DFT results

Formula  Space group  Theory  Atomic volume [Å3/atom]  lab value
FePS3  C2/m  r²SCAN+rVV10  19.3  volume = 19.57 Å³/atom (diffraction)
Bi2SnS5  Pnma  r²SCAN+rVV10  24.5  -
BaBiCuF7  P1  DFT-r2SCAN  14.3  -
triclinic RaOs2O6  P-1  DFT-r2SCAN  13.0  -